* MnAsTe<sub>2</sub> (space group R-3m), 4 + 4 superlattice: DFT (PBEsol) magnetic moment per atom 1.04 μB per atom
* CrInFBrCl (space group Pmmm), 3 + 3 superlattice: r2SCAN meta-GGA magnetic moment per atom 0.80 μB per atom
* Mn<sub>4</sub>Fe<sub>2</sub>AlGa intermetallic (space group Pmmm), 1 + 1 superlattice: vdW-DF magnetic moment per atom 1.40 μB per atom
* Li<sub>2</sub>Eu<sub>2</sub>Te<sub>2</sub>HF (space group P2<sub>1</sub>/m), 2 + 2 superlattice: r2SCAN meta-GGA magnetic moment per atom 1.75 μB per atom
* MnVRh2 (space group P4/mmm), 1 + 1 superlattice: BLYP (remark: not the ground state) magnetic moment per atom 0.84 μB per atom
* manganese vanadium iron silicide MnVFeSi (space group F-43m), 1 + 1 superlattice: DFT-LDA (remark: not the ground state) magnetic moment per atom 0.63 μB per atom
* Pt4CoNi (space group P4/mmm), 1 + 1 superlattice: DFT (PBEsol) magnetic moment per atom 0.67 μB per atom
* VAu2 (space group Immm): vdW-DF-cx magnetic moment per atom 0.57 μB per atom
* manganese platinum sulfide MnPtS<sub>4</sub> (space group C2/m): DFT-LDA magnetic moment per atom 0.49 μB per atom
* CoIrNiPtCu6 (space group Pm), 1 + 1 superlattice: r2SCAN meta-GGA magnetic moment per atom 0.25 μB per atom
* BaSrNi6 (space group R-3m), 2 + 2 superlattice: r2SCAN meta-GGA magnetic moment per atom 0.18 μB per atom
* CoTeS (space group Pmn2<sub>1</sub>): DFT (PBEsol) magnetic moment per atom 0.08 μB per atom
* TaFeNi<sub>2</sub> intermetallic (space group P4/mmm): DFT-LDA magnetic moment per atom 0.12 μB per atom
* PbSnCo<sub>2</sub>Mn<sub>2</sub>Zr<sub>2</sub> (space group P-4m2), 1 + 1 superlattice: HSE06 hybrid DFT (remark: not the ground state; doubtful: the cells may be in different spin or electronic states, so their differences needn't come from the stated change) magnetic moment per atom 1.18 μB per atom
* Ta<sub>3</sub>FeNi intermetallic (space group Cmmm), 1 + 1 superlattice: DFT (PBEsol) magnetic moment per atom 0.29 μB per atom
* UCo<sub>2</sub>Ni<sub>2</sub>Sn intermetallic (space group P-4m2), 2 + 2 superlattice: PBEsol+SOC magnetic moment per atom 0.01 μB per atom
* TaNbFe2Ni4 (space group Pmma), 2 + 2 superlattice: DFT (PBEsol) magnetic moment per atom 0.20 μB per atom
* uranium copper phosphide UCuP<sub>2</sub> (space group P4/nmm): HSE06 hybrid DFT magnetic moment per atom 0.53 μB per atom; vs experimental value: UCuP2 (I4/mmm): saturation moment per atom = 0.245 μB (single crystal, magnetisation)
* Mo<sub>2</sub>Ni<sub>3</sub>Pt<sub>3</sub> intermetallic (space group R-3m), 1 + 1 superlattice: SCAN+rVV10 (remark: doubtful) magnetic moment per atom 0.49 μB per atom
* MoPt<sub>3</sub> intermetallic (space group Pm-3m): HSE06 hybrid DFT magnetic moment per atom 0.54 μB per atom
* Ti<sub>4</sub>CrMoCo<sub>2</sub> intermetallic (space group Pmma), 2 + 2 superlattice: r2SCAN meta-GGA magnetic moment per atom 0.28 μB per atom
* Mg<sub>4</sub>CoCu<sub>3</sub> intermetallic (space group P4/mmm): HSE06 hybrid DFT magnetic moment per atom 0.20 μB per atom
* W2Co5Ir5 (space group Pmmm), 1 + 1 superlattice: DFT (PBEsol) magnetic moment per atom 0.08 μB per atom
* CoRuCuAl<sub>2</sub> intermetallic (space group Pmn2<sub>1</sub>), 2 + 2 superlattice: r2SCAN+rVV10 magnetic moment per atom 0.17 μB per atom
* MgZrCo<sub>2</sub>Ni<sub>2</sub> intermetallic (space group P-4m2), 2 + 2 superlattice: rVV10 magnetic moment per atom 0.27 μB per atom
* magnesium manganese molybdenum oxide MgMnMo<sub>2</sub>O<sub>8</sub> (space group P2), 1 + 1 superlattice: LDA+U magnetic moment per atom 0.42 μB per atom
* Zr<sub>2</sub>Ti<sub>2</sub>Mn<sub>3</sub>Rh intermetallic (space group P4mm), 2 + 2 superlattice: r2SCAN meta-GGA (remark: doubtful) magnetic moment per atom 0.64 μB per atom
* TaNbCo8Cu2 (space group P-4m2), 1 + 1 superlattice: r2SCAN meta-GGA magnetic moment per atom 0.91 μB per atom
* manganese cobalt silicide MnCoSi (space group Pnma): rVV10 magnetic moment per atom 1.03 μB per atom
* barium iron ruthenium oxide Ba<sub>2</sub>FeRuO<sub>6</sub> (space group Fm-3m): OFR2 magnetic moment per atom 0.73 μB per atom
* VGeO<sub>2</sub> (space group R-3m): DFT (PBEsol) magnetic moment per atom 0.00 μB per atom
* Co<sub>3</sub>Ni<sub>3</sub>Pt<sub>2</sub> intermetallic (space group Pmmn), 2 + 2 superlattice: r2SCAN meta-GGA magnetic moment per atom 1.11 μB per atom